Calculated properties

With PET-OMat-S (machine-learned potential), we obtain for monoclinic BAl₃P₂Sb₂ (space group Cm) an atomic volume of 22.4 Å³/atom.
Calculations on tetragonal Ag₂CuCoSr₄N₂ (space group I4/mmm) with PBEsol yield an atomic volume of 20.7 Å³/atom.
Calculations on Pt6Zn2N (space group Fm-3m) with r²SCAN+rVV10 yield an atomic volume of 14.2 Å³/atom.
Calculations on rhombohedral Ge₅STe₄ (space group R3m) with PBEsol (remark: doubtful: two programs disagree under PBEsol) yield an atomic volume of 30.9 Å³/atom.
In the lab, HgTe (F-43m) shows a volume of 33.70 Å³/atom (diffraction). With SOGGA11, we obtain for cubic mercury telluride (space group F4̄3m) an atomic volume of 38.8 Å³/atom.
Calculations on tetragonal Si₂ClF₅ (space group I4mm) with HSE06 yield an atomic volume of 22.2 Å³/atom.
With PBEsol, we obtain for rhombohedral CdSn₄STe₄ (space group R3m) an atomic volume of 28.6 Å³/atom.
With r2SCAN, we obtain for Cd2Mg2SeS3 (space group C2) an atomic volume of 24.8 Å³/atom.
When ScRbO2 (P63/mmc) at ambient pressure is measured, the volume is 14.63 Å³/atom (diffraction). Calculations on hexagonal ScRbO₂ (space group P6₃/mmc) (at 4.5 GPa) with HSE06 yield an atomic volume of 14.0 Å³/atom.
With r2SCAN, we obtain for cubic TiZr₃O₈ (space group P4̄3m) an atomic volume of 10.9 Å³/atom.
Calculations on trigonal LuKSe₂ (space group P3̄m1) with r²SCAN+D3(BJ) yield an atomic volume of 27.6 Å³/atom.
Calculations on tetragonal AlGaRb₂O₄ (space group I4̄) with r2SCAN yield an atomic volume of 15.9 Å³/atom.
With HSE06, we obtain for rhombohedral InPd₅ (space group R32) an atomic volume of 15.7 Å³/atom.
Calculations on tetragonal Ca₃STe₂ (space group I4/mmm) with PET-MAD-S 1.6 (machine-learned potential) yield an atomic volume of 29.5 Å³/atom.
When TiO (Fm-3m) is measured, the volume is 9.11 Å³/atom (diffraction). With SevenNet-0 (machine-learned potential), we obtain for epsilon-titanium monoxide an atomic volume of 10.6 Å³/atom.
Calculations on 211 MAX phase AlTa₂C (-2.4% biaxial strain in the (10-10) plane) with SCAN+rVV10 yield an atomic volume of 13.6 Å³/atom.
Calculations on hexagonal IrTiGe (space group P6̄m2) with OFR2 yield an atomic volume of 14.8 Å³/atom.
With BLYP, we obtain for MgRh6Si4 (space group P-6m2) an atomic volume of 15.0 Å³/atom.
Calculations on trigonal WMoNaCs₃O₈ (space group P3m1) with r2SCAN yield an atomic volume of 20.6 Å³/atom.
With HSE06, we obtain for tetragonal Bi₂TlIn (space group I4̄2d) an atomic volume of 39.6 Å³/atom.
With HSE12s, we obtain for hexagonal RuTaGe (space group P6̄m2) an atomic volume of 15.0 Å³/atom.
With AM05, we obtain for half-Heusler PdZrGe an atomic volume of 18.8 Å³/atom.
Calculations on LiAgTe (space group Cmme) with SCAN yield an atomic volume of 26.7 Å³/atom.
Experimentally, Au3In (Pmmn) has a volume of 17.98 Å³/atom (diffraction). With PBEsol, we obtain for Au3In (space group Pm-3m) an atomic volume of 17.9 Å³/atom.